Sr₂MgBi₂ (Cmc2₁); DFT-PBEsol; bulk modulus 29 GPa
Pd₆AgZn₂ (Fmmm); PET-OMAD-S (machine-learned potential); bulk modulus 169 GPa
SrAg5In (I-4m2); DFT-PBEsol; bulk modulus 78 GPa
Pd7CuAu (Cm); PET-OMAD-S (machine-learned potential); bulk modulus 189 GPa
PbTi2SnO6 (Amm2); DFT-PBEsol; bulk modulus 71 GPa
TiP4 (Cmmm); DFT-HSE06; bulk modulus 113 GPa
LiCu₂TaS₄ (P4̄2m); DFT-PBEsol; bulk modulus 27 GPa
rock-salt SrS; DFT-r2SCAN; bulk modulus 52 GPa [experiment: bulk modulus = 58 GPa (powder)]
Ca₄Pt₂Pd (R3̄m); DFT-HSE06; bulk modulus 52 GPa
Mg2GeO4 (Fd-3m); DFT-r2SCAN; bulk modulus 182 GPa [experiment: bulk modulus = 179 GPa (spinel, single crystal, 298 K, adiabatic)]
ordered ZnSe₀.₂₅Te₀.₇₅ (P3m1); PET-MAD-S 1.6 (machine-learned potential); bulk modulus 50 GPa
In₄AsNSb₂ (Pm); DFT-r2SCAN; bulk modulus 57 GPa
ordered CuIn₀.₅Al₀.₅S₂ (I4̄2m); PET-MAD-S 1.6 (machine-learned potential); bulk modulus 76 GPa
CoAsTe (P2₁3); DFT-PBEsol; bulk modulus 128 GPa
Ba2GeO2S2 (P21/m); DFT-PBEsol; bulk modulus 45 GPa
Mg₅HfAg₄ (P4/mmm); DFT-PBEsol; bulk modulus 74 GPa
SrCaCuSb (I4̄m2); SevenNet-l3i5+D3(BJ) (machine-learned potential); bulk modulus 45 GPa
Bi₂Te₂O (C2/m); rev-vdW-DF2; bulk modulus 35 GPa
MgZr₆Bi₂ (P6̄2m); DFT-PBEsol; bulk modulus 101 GPa
Pb₃CdTe₄ (Cmmm); DFT-r2SCAN; bulk modulus 44 GPa
ordered Sr₀.₅Ca₀.₅Se₁.₅S₀.₅ (Aem2); SevenNet-l3i5 (machine-learned potential); bulk modulus 41 GPa
Ba3La3As2PSe3 (Cm); DFT-HSE06; bulk modulus 51 GPa
Mn₂CoPd₈ (C2/m); MACE-MPA-0 (machine-learned potential); bulk modulus 147 GPa
ordered KAl₀.₅Ga₀.₅Se₂ (C2); PET-OMat-S+D3(BJ) (machine-learned potential); bulk modulus 19 GPa
IrIn₂ (Fm3̄m); DFT-PBEsol; bulk modulus 121 GPa
Ca₄Ag₃AuPb₈ (I4̄2m); PET-OMat-S (machine-learned potential); bulk modulus 39 GPa
MgSn₄Te₅ (R3̄m); PET-MAD-S 1.6 (machine-learned potential); bulk modulus 39 GPa
ScAu5 (P-62m); DFT-PBEsol; bulk modulus 153 GPa
Cd5S3SeTe (Imm2); MACE-MPA-0+D3(BJ) (machine-learned potential); bulk modulus 50 GPa
La₃IrNi₂Zn₃ (P6̄2m); DFT-PBEsol; bulk modulus 85 GPa
MgAl₂GeO₆ (C2/c); DFT-PBEsol; bulk modulus 101 GPa
Sr₄Ca₃ (I4/mmm); PET-MAD-S 1.6 (machine-learned potential) (remark: doubtful: it relaxed to a cell whose proportions differ from the given one's by over 8%); bulk modulus 14 GPa